First-principles data

| Compound | Space group | System | experimental value | Functional | Remark | Result |
|---|---|---|---|---|---|---|
| barylite-1O (BaBe2Si2O7) | - | - | - | HSE06 | - | calculated VBM–CBM gap 7.64 eV |
| Mn3Ni9Ga4 | P4/mmm | - | - | r²SCAN | - | modulus of rigidity (G) 69 GPa; E-modulus 184 GPa |
| Lu3NbO7 | C2221, no. 20 | - | - | r²SCAN | - | average volume per atom 12.7 Å3/atom |
| Ag2InGaTe4 | I-4 | - | - | r²SCAN | - | theoretical density 5.84 g/cm³; decomposition energy ΔEd (compound minus competing phases) 1 meV atom⁻¹; cohesive energy of the solid 2.86 eV/atom |
| Cu4Te5Se | Pmmn | (100) surface | - | r²SCAN | - | DFT-r2SCAN adsorption energy of atomic hydrogen 0.25 eV |
| (02-21)-oriented Co2Ga2Ge surface | P-3m1, no. 164 | spin-paired calculation | - | r²SCAN | - | surface formation energy 1.53 J m-2 |
| TaV2Te6 | C2/m, no. 12 | - | - | r²SCAN+rVV10 | - | average volume per atom 26.3 Å3/atom |
| Sr16CdCo7Te8O48 | P-1 | - | - | r²SCAN+U | - | average volume per atom 12.8 Å3/atom |
| (110)-oriented Zr5S2 surface | C2/c, no. 15 | - | - | r²SCAN+rVV10 | - | work function Φ 3.11 eV |
| (210)-oriented MnPt3B surface | Pm-3m, no. 221 | - | - | r²SCAN | perhaps lowered by a distortion | surface formation energy 0.93 J m-2 |
| Sc5Ge4 | Pnma, no. 62 | - | - | PBEsol | - | ΔEf -0.91 eV/atom |
| (401)-oriented Rb2InGe4As7 surface | Cm, no. 8 | - | - | r²SCAN | - | surface formation energy 0.35 J m-2 |
| Ti2S | Pnnm | - | volume 14.72 Å³/atom (diffraction) | r²SCAN | - | average volume per atom 14.6 Å3/atom |
| NiO(OH) | Cm, no. 8 | - | - | r²SCAN+U+rVV10 | - | modulus of rigidity (G) 51 GPa; E-modulus 133 GPa |
| sillenite Bi12SiO20 | - | - | - | DD-RSH-CAM with spin-orbit coupling | - | calculated DD-RSH-CAM Eg(min. direct) − Eg(fundamental) 0.27 eV |
| Sc4Pt3Ga | R-3m, no. 166 | - | - | r²SCAN | - | K0 130 GPa |
| (20-1)-oriented Zn3Al2Te6 surface | C2, no. 5 | - | - | r²SCAN | - | surface formation energy 0.32 J m-2 |
| Fe4Pd5 | I4/mmm | - | - | r²SCAN | - | net magnetization 1.60 μB/atom |
| CuSbS3 | R-3, no. 148 | - | - | HSE06 | - | average volume per atom 23.1 Å3/atom |
| Tb3P2S | Immm, no. 71 | - | - | r²SCAN+rVV10 | - | average volume per atom 22.3 Å3/atom |
| α-MnS | - | - | density 4 g/cm³ | r²SCAN+U+rVV10 | - | theoretical density 4.11 g/cm³; decomposition energy ΔEd (compound minus competing phases) -95 meV atom⁻¹ |
| Ca16OsSi7O32 | Cm | - | - | r²SCAN | - | net magnetization 0.07 μB/atom |
| LaRhO3 | Pnma, no. 62 | - | - | r²SCAN+rVV10 | - | ΔEf -2.45 eV/atom |
| CuSbTe | C2/m, no. 12 | - | - | r²SCAN+rVV10 | - | ΔEf -0.04 eV/atom |